{"formula": "LiAlSe2", "sg": "I-42d", "xc": "DFT-PBEsol", "static dielectric constant": 7}
{"formula": "Sc3In2AlN6", "sg": "P-3m1", "xc": "DFT-PBEsol", "static dielectric constant": 39}
{"formula": "SnGe4O9", "sg": "C2", "xc": "DFT-r2SCAN", "volume [Å³/atom]": 13}
{"formula": "CeFeGe3", "sg": "I4mm, tetragonal", "xc": "DFT-PBEsol", "remark": "without LO-TO splitting", "highest zone-center phonon [cm-1]": 333}
{"formula": "ordered SnS0.2Se0.6Te0.2", "sg": "R3m, rhombohedral", "xc": "DFT-HSE06", "electron effective mass [m_e]": 0.16}
{"formula": "Li2ZnBr4", "sg": "I-4, tetragonal", "xc": "DFT-PBEsol", "remark": "doubtful", "hole mass (harmonic mean over directions) [m_e]": 1.022}
{"formula": "ordered PbS1.5Se0.25Te0.25", "sg": "R3m, rhombohedral", "xc": "DFT-HSE06", "calculated band gap [eV]": 0.0}
{"formula": "ordered Ba0.5Sr1.5ZnAsSb", "sg": "Pm, monoclinic", "xc": "DFT-r2SCAN", "formation energy [eV/atom]": -1.1}
{"formula": "Au4CuSn", "sg": "Cmmm, orthorhombic", "xc": "DFT-r2SCAN", "calculated band gap [eV]": 0.0}
{"formula": "La2PtZnN", "sg": "P4/mmm", "xc": "DFT-HSE06", "elastic constant C33 [GPa]": 167.9, "elastic constant C44 [GPa]": 45.18, "Poisson's ratio (Hill average)": 0.288, "longitudinal speed of sound in a polycrystal [km/s]": 4.257, "transverse speed of sound in a polycrystal [km/s]": 2.324, "elastic Debye temperature [K]": 281.0}
{"formula": "PbZn3Se3Te", "sg": "Pmm2, orthorhombic", "xc": "DFT-PBEsol", "lowest optical phonon at the zone centre (negative if imaginary) [cm⁻¹]": 15.41}
{"formula": "LaYGa2", "sg": "Amm2, orthorhombic", "xc": "DFT-r2SCAN", "density of states within about 0.2 eV of the Fermi level [states/eV per atom]": 0.603, "mean Fermi velocity [10⁵ m/s]": 2.676, "Drude plasma energy (mean over directions) [eV]": 2.315, "resistivity times mean free path, ρλ (mean over directions) [10⁻¹⁶ Ω m²]": 28.84}
{"formula": "Zr2TiSe3H3I3", "sg": "Cm, monoclinic", "xc": "DFT (LDA)", "hole mass (harmonic mean over directions) [m_e]": 0.945}
{"formula": "KTaO3", "sg": "Pm-3m", "xc": "rev-vdW-DF2", "calculated smallest direct gap [eV]": 2.923, "observed": "smallest direct gap 4.15 eV (295 K, spectroscopic ellipsometry)"}
{"formula": "ordered Ga0.75Al0.25N", "sg": "P3m1, trigonal", "case": "-2.4% biaxial strain in the (0001) plane", "xc": "DFT-PBEsol", "energy relative to the unstrained cell [meV/atom]": 18.54, "mean in-plane stress, positive in tension [GPa]": -11.39}
{"formula": "BaPtO3", "sg": "Cmcm, orthorhombic", "xc": "DFT-r2SCAN", "remark": "without LO-TO splitting", "highest zone-center phonon [cm-1]": 584}
{"formula": "Ti3V3Mo2WCo3", "sg": "Imm2, orthorhombic", "xc": "r²SCAN+rVV10", "volume [Å³/atom]": 13}
{"formula": "CrMo2Rh6Pt3", "sg": "C2/m, monoclinic", "xc": "SevenNet-0 (machine-learned potential)", "shear modulus (Hill average) [GPa]": 64.22, "Young's modulus (Hill average) [GPa]": 177.0, "highest zone-centre vibration of the computed cell [cm⁻¹]": 195.1, "Poisson's ratio (Hill average)": 0.378, "longitudinal speed of sound in a polycrystal [km/s]": 4.897, "transverse speed of sound in a polycrystal [km/s]": 2.167}
{"formula": "RuPtAgAl3", "sg": "Amm2, orthorhombic", "xc": "PET-MAD-S 1.6 (machine-learned potential)", "lowest optical phonon at the zone centre (negative if imaginary) [cm⁻¹]": 59.39}
{"formula": "ordered Nb0.5Ta0.5Mo2", "sg": "Cmmm, orthorhombic", "case": "+1.5% shear strain between [100] and [001]", "xc": "PET-OMat-S (machine-learned potential)", "energy relative to the unstrained cell [meV/atom]": 1.392, "shear stress [GPa]": 1.802}
{"formula": "ordered In2S2.5Te0.5", "sg": "C2/m, monoclinic", "xc": "DFT-HSE06", "calculated smallest direct gap [eV]": 0.221}
{"formula": "Mg6Rh2Pd", "sg": "P-3m1, trigonal", "xc": "DFT (LDA)", "remark": "doubtful: it includes the strain energy of another functional's geometry", "formation energy [eV/atom]": -0.4}
{"formula": "NaAuHPS4", "sg": "P1", "xc": "DFT-r2SCAN", "remark": "doubtful: the cell and its end members may not have kept one structure", "energy of mixing from Au2HPS4 and Na2HPS4 in the P1 structure [meV/atom]": -1.762}
{"formula": "TiPdGe", "sg": "P-62m", "case": "+2.4% biaxial strain in the (0001) plane", "xc": "SevenNet-0 (machine-learned potential)", "remark": "without LO-TO splitting", "highest zone-center phonon [cm-1]": 218}
{"formula": "AuAlS2", "sg": "C2/c, monoclinic", "case": "+1.5% biaxial strain in the (001) plane, other dimensions held", "xc": "DFT-PBEsol", "remark": "doubtful", "mean electronic relative permittivity": 9.067, "long-wavelength refractive index (mean over directions)": 3.011}
{"formula": "ordered Mg0.5Cd0.5Se0.5S0.5", "sg": "Pmm2, orthorhombic", "xc": "rVV10", "lowest optical phonon at the zone centre (negative if imaginary) [cm⁻¹]": 36.04}
{"formula": "CdBe4SSe4", "sg": "I-4m2, tetragonal", "xc": "DFT (LDA)", "remark": "doubtful: it includes the strain energy of another functional's geometry", "formation energy [eV/atom]": -0.8}
{"formula": "MgSc3FeCo", "sg": "I4/mmm, tetragonal", "xc": "DFT-HSE06", "formation energy [eV/atom]": 0.0}
{"formula": "ordered Zn0.5Mg0.5Se0.25Te0.75", "sg": "R3m, rhombohedral", "xc": "MS1", "formation energy [eV/atom]": -0.8}
{"formula": "CuNiCo4", "sg": "F-43m, cubic", "xc": "MACE-MPA-0 (machine-learned potential)", "longitudinal speed of sound in a polycrystal [km/s]": 5.960, "transverse speed of sound in a polycrystal [km/s]": 2.963, "elastic Debye temperature [K]": 435.3}
{"formula": "ordered Mg0.4Cd0.6S0.2Te0.8", "sg": "R3m, rhombohedral", "xc": "DFT-PBEsol", "electron effective mass [m_e]": 0.11}
{"formula": "Al2B3N5", "sg": "Imm2, orthorhombic", "case": "-1% biaxial strain in the (001) plane", "xc": "DFT-r2SCAN", "volume [Å³/atom]": 7}